* Fe₃Al₂Si (P4/mmm): LDA (remark: doubtful: the result may owe much to the strain of another method's geometry) density of states within about 0.2 eV of the Fermi level 0.960 states/eV per atom, spin polarisation near the Fermi level -29.79 %, largest spin moment on one atom 1.425 μB
* L10 FePt (P4/mmm), +3% uniaxial deformation along [100]: r2SCAN-L density of states within about 0.2 eV of the Fermi level 0.700 states/eV per atom, mean Fermi velocity 4.684 10⁵ m/s, spin polarisation near the Fermi level -52.61 %, largest spin moment on one atom 3.061 μB, uniaxial stress, positive in tension 7.061 GPa; vs observed: FePt (P4/mmm): ordered moment 2.8 μB (for Fe, by neutron diffraction, on a bulk sample)
* Ba₂CdCu (R3m), in the Ba₂AgCu lattice: PBEsol density of states within about 0.2 eV of the Fermi level 0.857 states/eV per atom, mean Fermi velocity 3.856 10⁵ m/s
* ZnRh₂In (Fm3̄m), in the LiRh₂In lattice: r2SCAN+SOC density of states within about 0.2 eV of the Fermi level 0.308 states/eV per atom
* HfNi₃Zn₄ (I4/mmm): r²SCAN density of states within about 0.2 eV of the Fermi level 0.398 states/eV per atom
* Mo₂W₅ (R3̄m): PBEsol density of states within about 0.2 eV of the Fermi level 0.491 states/eV per atom, shear modulus (Hill average) 149.6 GPa, Young's modulus (Hill average) 386.8 GPa, elastic constant C11 505.1 GPa, elastic constant C12 207.3 GPa, elastic constant C13 221.0 GPa
* Hf₂GaSb₃ (P4̄m2), 6 GPa: TPSS density of states within about 0.2 eV of the Fermi level 0.344 states/eV per atom
* Zr4ZnGa (I422): HISS density of states within about 0.2 eV of the Fermi level 0.622 states/eV per atom
* AlMoSiN (P6₃mc): PBEsol+SOC density of states within about 0.2 eV of the Fermi level 0.522 states/eV per atom
* Y2PtP (Amm2): BEEF-vdW density of states within about 0.2 eV of the Fermi level 0.495 states/eV per atom, mean Fermi velocity 3.959 10⁵ m/s
* HfPd (P4/nmm): SOGGA density of states within about 0.2 eV of the Fermi level 0.819 states/eV per atom
* Ir₈PdPt (P4/m): LDA density of states within about 0.2 eV of the Fermi level 1.103 states/eV per atom
* D019 WCo3 (P63/mmc), -3% uniaxial strain along [0001], other dimensions held: WC density of states within about 0.2 eV of the Fermi level 0.780 states/eV per atom, spin polarisation near the Fermi level -2.20 %, largest spin moment on one atom 0.275 μB
* Sn₄Si₃C (P3m1), under biaxial strain of +1.5% in the (0001) plane: GAM density of states within about 0.2 eV of the Fermi level 0.085 states/eV per atom, energy relative to the unstrained cell 4.458 meV/atom, mean in-plane stress, positive in tension 2.022 GPa
* BaCaSr₄In₂O₂ (I4/mmm): optB88-vdW density of states within about 0.2 eV of the Fermi level 0.829 states/eV per atom
* BaLaCu4 (P6/mmm), on the lattice of BaLaZn4: HSE06 density of states within about 0.2 eV of the Fermi level 0.590 states/eV per atom